Calculated properties

HSE06@PBE run on SnS2 (Fd-3m), (001) surface, 5.3 Å film finished: valence band maximum below the vacuum level = 6.63 eV; vs lab value: SnS2 (2H polytype, hexagonal layered, P-3m1): ionisation energy 6.44 eV (single crystal, (001) face, 300 K, XPS valence band and secondary electron cut-off)
optB88-vdW run on Si2CN4 (Aea2), (100) surface, 5.5 Å film finished: valence band maximum below the vacuum level = 6.56 eV
HSE06@PBE run on wurtzite zinc selenide(11-20) surface, 4.0-Å-thick slab finished: valence band maximum below the vacuum level = 6.71 eV; vs lab value: ZnSe (F-43m): ionisation energy 6.7 eV (approximate)
PBE+D3(BJ) run on Bi2Sb2Te5Se (Cm, No. 8), two-dimensional crystal, 1-layer (remark: doubtful) finished: valence band maximum below the vacuum level = 5.28 eV
PBEsol run on NbN (I41md), (110) surface, 5.1 Å film finished: valence band maximum below the vacuum level = 3.08 eV
PBEsol run on tetragonal tungsten trioxide(100) surface (P4/ncc, No. 130), 7.9-Å-thick slab finished: valence band maximum below the vacuum level = 8.56 eV
HSE06@PBE run on indium monosulfide (InS) (R3m, No. 160), two-dimensional crystal, 1-layer finished: valence band maximum below the vacuum level = 6.92 eV
LAK run on lithium iodide (LiI) (Fm-3m, No. 225), (001)-oriented surface, 14.8-Å-thick slab finished: valence band maximum below the vacuum level = 6.29 eV; vs lab value: LiI (Fm-3m): ionisation energy 7.3 eV (photoemission threshold)
revPBE+D3 run on Bi4SeS5 (Pm, No. 6), two-dimensional crystal, 2-layer-thick film (remark: doubtful) finished: valence band maximum below the vacuum level = 5.69 eV
LDA run on rutile zinc fluoride(001) surface, 6.3-Å-thick slab finished: valence band maximum below the vacuum level = 8.11 eV
PBEsol run on AlBN2, film, in (11-20) orientation,, around 8 Å thick, {110} surface in the parent cubic setting, substitutional Sb on the outermost Al sites finished: valence band maximum below the vacuum level = 5.16 eV
PBE+D3 run on ZnMgO2(10-10) surface (R-3m, No. 166), 5.3-Å-thick slab finished: valence band maximum below the vacuum level = 4.86 eV
PBE run on Sc2Ge2S5 (P-3m1, No. 164), two-dimensional crystal, 2-layer-thick film finished: valence band maximum below the vacuum level = 6.05 eV
HSE06 run on příbramite (copper antimony diselenide), (010)-oriented surface, 10.1-Å-thick slab finished: valence band maximum below the vacuum level = 5.61 eV; vs lab value: CuSbSe2 (Pnma): ionisation energy 4.88 eV (hydrazine solution-processed film)
PBEsol run on GeSiO4(010) surface (P21/c, No. 14), 8.7-Å-thick slab finished: valence band maximum below the vacuum level = 8.39 eV
PBE run on InAlZnO4 (R3m), (11-20) surface, 4.9 Å film finished: valence band maximum below the vacuum level = 5.71 eV
LDA run on HfSSe (P2/m, No. 10), two-dimensional crystal, 1-layer finished: valence band maximum below the vacuum level = 5.98 eV
PBE0@PBE run on Al2GaAsSb2(010) surface (Imm2, No. 44), 19.1-Å-thick slab finished: valence band maximum below the vacuum level = 5.49 eV
PBEsol run on AlInPAs(11-20) surface (R3m, No. 160), 10.2-Å-thick slab finished: valence band maximum below the vacuum level = 5.24 eV
PBE+rVV10L run on reidite (zirconium silicate), (001)-oriented surface, 8.0-Å-thick slab finished: valence band maximum below the vacuum level = 7.40 eV
r2SCAN+rVV10 run on Sn3MgO4 (Pmm2, No. 25), two-dimensional crystal, 1-layer (remark: doubtful) finished: valence band maximum below the vacuum level = 5.65 eV
HSE06@PBE run on SnHfS4(100) surface (P21, No. 4), 12.4-Å-thick slab finished: valence band maximum below the vacuum level = 7.02 eV
BLYP run on beta-tin nitride(0001) surface (P63/m, No. 176), 6.9-Å-thick slab finished: valence band maximum below the vacuum level = 5.65 eV; vs lab value: Sn3N4 (Fd-3m): ionisation energy 5.9 eV (film)
LDA run on LiBeAs (P4/nmm), (001) surface, 12.1 Å film finished: valence band maximum below the vacuum level = 3.40 eV
HSE06@PBE run on beta-silicon nitride(0001) surface, 7.3-Å-thick slab finished: valence band maximum below the vacuum level = 6.68 eV
WC run on Y2O3 (R-3c), (0001) surface, 5.0 Å film finished: valence band maximum below the vacuum level = 3.25 eV
MS2 run on hafnium titanate (HfTiO4) (P21, No. 4), (001)-oriented surface, 5.0-Å-thick slab finished: valence band maximum below the vacuum level = 4.77 eV
LDA run on rutile titanium dioxide(100) surface, 6.9-Å-thick slab finished: valence band maximum below the vacuum level = 7.97 eV; vs lab value: TiO2 (P42/mnm): ionisation energy 8.2 eV ((110) face)
PBE run on monoclinic AlGaO3(001) surface, 11.1-Å-thick slab finished: valence band maximum below the vacuum level = 6.79 eV
PBE0@PBE run on rhombohedral germanium telluride(11-20) surface, 10.4-Å-thick slab finished: valence band maximum below the vacuum level = 5.21 eV
PBE+D4 run on beta-gallium oxide(100) surface, 6.1-Å-thick slab finished: valence band maximum below the vacuum level = 7.15 eV
r2SCAN+rVV10 run on PbSbO2Cl (Cmcm), (100) surface, 8.5 Å film finished: valence band maximum below the vacuum level = 6.02 eV